First-principles data

Formula & Space group & System & Functional & Remark & Result & experiment \\
\hline
VPd2 & Immm & - & HSE & - & heat of formation -0.3 eV/atom & - \\
In2Cu8PdNi & Immm & - & PET-OMat-S (machine-learned potential) & doubtful: the cell and its end members may not have kept one structure & energy relative to the composition-weighted average of PdCu4In and NiCu4In in their P6/mmm forms 1.057 meV atom⁻¹ & - \\
Ni3CoNb2Si4 & C222 & - & r²SCAN & - & D(E) averaged from about 0.4 eV below to about 0.4 eV above EF 0.464 states/eV per atom; near-EF spin polarization -2.06 %; maximum local spin moment 0.857 μ_B; energy relative to the composition-weighted average of NbNi2Si2 and NbCo2Si2 in their I4/mmm forms -0.644 meV atom⁻¹ & - \\
PtCaN & P4/mmm & - & rev-vdW-DF2 & - & lowest optical phonon frequency at Γ (imaginary shown as negative) 140.3 cm⁻¹ & - \\
Li5YF8 & I-4m2 & - & r²SCAN & doubtful & mh* (harmonic average over directions) 3.882 mₑ & - \\
indium orthophosphate & I41/amd & - & SevenNet-0+D3(BJ) (machine-learned potential) & without LO-TO splitting & highest optical phonon frequency at Γ 1014 cm⁻¹ & - \\
KNa2AuO2 & Pnnm & - & WC & without LO-TO splitting & highest optical phonon frequency at Γ 597 cm⁻¹ & - \\
α-anhydrous magnesium chloride & R-3m & - & LDA & - & average volume per atom 21 Å³/atom & volume 21.88 Å³/atom (diffraction) \\
disilver telluride & P63/mmc & - & PET-OMat-S (machine-learned potential) & without LO-TO splitting & highest optical phonon frequency at Γ 107 cm⁻¹ & - \\
TaCa2NO3 & Cmcm & lattice fixed to that of Sr2TaNO3 & HSE & - & calculated band gap 1.9 eV & - \\
InZn & Pmmn & - & GGA-PBEsol & doubtful & Fermi velocity averaged over the Fermi surface 12.56 10⁵ m/s & - \\
SrPdAg4 & F-43m & - & HSE & - & average volume per atom 21 Å³/atom & - \\
TiLuSi & P4/nmm & - & PBEsol+DMFT & - & largest local d moment surviving at long times in the paramagnet 0.287 μ_B; largest instantaneous d-shell magnetic moment 1.654 μ_B; quasiparticle mass renormalization 1.214 & - \\
ordered Si0.5Sn0.5 & Imm2 & - & HSE & - & calculated direct gap Eg,dir 0.689 eV & - \\
NiAs-type BaO & P63/mmc & +2% biaxial strain in the (10-10) plane, other dimensions held & GGA-PBEsol & without LO-TO splitting & highest optical phonon frequency at Γ 407 cm⁻¹ & unstrained BaO (Fm-3m): highest zone-centre phonon 146 cm⁻¹ (infrared TO mode) \\
Pd5CdP & P4/mmm & on the lattice of Pd5GaP & optB88-vdW & - & D(E) averaged from about 0.2 eV below to about 0.2 eV above EF 0.353 states/eV per atom & - \\
ThAgLiCs2O4 & Cm & - & GGA-PBEsol & without LO-TO splitting & highest optical phonon frequency at Γ 591 cm⁻¹ & - \\
germanium disulphide & I-42d & under uniaxial strain of -1.2% in the [110] direction & HSE & - & calculated direct gap Eg,dir 3.978 eV; E_strain 0.238 meV atom⁻¹; σ_uniaxial (tensile > 0) -0.254 GPa & - \\
stannite CZGeS & - & - & GGA-PBEsol & without LO-TO splitting & highest optical phonon frequency at Γ 368 cm⁻¹ & - \\
GaAl2Mn6Si3 & Immm & - & GGA-PBEsol & - & heat of formation -0.3 eV/atom & - \\
InB3AsSb3 & P3m1 & - & LDA & - & average volume per atom 20 Å³/atom & - \\
lithium metaniobate & P-1 & - & LDA & - & calculated band gap 3.5 eV & LiNbO3 (R3c): band gap 3.9 eV \\
LiInK2TeSe & I212121 & lattice fixed to that of K2NaLiTeSe & AM05 & - & D(E) averaged from about 0.4 eV below to about 0.4 eV above EF 0.207 states/eV per atom & - \\
ZnPdTi2 & I4/mmm & - & HSE & - & heat of formation -0.3 eV/atom & - \\